Simulation summary

crystal	symmetry	system	theory	remark	result	observed
Sc5Co4Ge	P4/mmm	-	DFT-PBEsol	-	formation energy -0.43 eV atom⁻¹	-
Ga3Y4BN8	P3m1	-	DFT (r2SCAN)	-	average volume per atom 14.3 Å³ per atom	-
TaRu5CoAl5	I-4m2	-	PET-OMat-S (machine-learned potential)	-	average volume per atom 13.7 Å³ per atom	-
CsRbBa2P2	P-4m2	-	AM05	-	second-order elastic constant C13 11.59 GPa; second-order elastic constant C33 42.65 GPa; second-order elastic constant C44 3.37 GPa; Poisson's ratio (Voigt–Reuss–Hill average) 0.358; polycrystalline P-wave velocity 2.829 km s⁻¹; aggregate shear-wave velocity V_S 1.329 km s⁻¹	-
La2NiCu	P2_1/m	-	hybrid DFT (HSE06)	-	theoretical energy gap 0.00 eV	-
Mn2Cr3GaS8	R-3m	-	MACE-MPA-0 (machine-learned potential)	not the ground state	arithmetic mean of the Voigt and Reuss shear moduli 24.76 GPa; Hill-averaged Young's modulus 66.97 GPa; second-order elastic constant C11 119.6 GPa; second-order elastic constant C12 59.86 GPa; second-order elastic constant C13 50.33 GPa; second-order elastic constant C33 121.5 GPa	-
barium dititanate	Pnma	+0.75% biaxial strain in the (100) plane	DFT (r2SCAN)	-	electron effective mass 2.16 m₀	-
BeHg2SSe2	Cmc21	-	hybrid DFT (HSE06)	doubtful: it includes the strain energy of another functional's geometry	formation energy -0.50 eV atom⁻¹	-
BaNb2O6	Pmma	+0.8% biaxial strain in the (010) plane	DFT-PBEsol	-	average volume per atom 14.1 Å³ per atom	unstrained BaNb2O6 (P21/c): volume = 13.86 Å³/atom (diffraction)
TiNbMo14	Cmmm	-	DFT-PBEsol	-	average volume per atom 15.5 Å³ per atom	-
H5PCl2	Imm2	-	SevenNet-l3i5+D3(BJ) (machine-learned potential)	without LO-TO splitting	maximum zone-center phonon frequency (no LO-TO splitting) 2544 cm-1	-
Hf3NbO8	P-4m2	-2.25% biaxial strain in the (001) plane, other dimensions held	DFT (r2SCAN)	-	average in-plane stress (σ_xx + σ_yy)/2 (tensile > 0) -16.50 GPa	-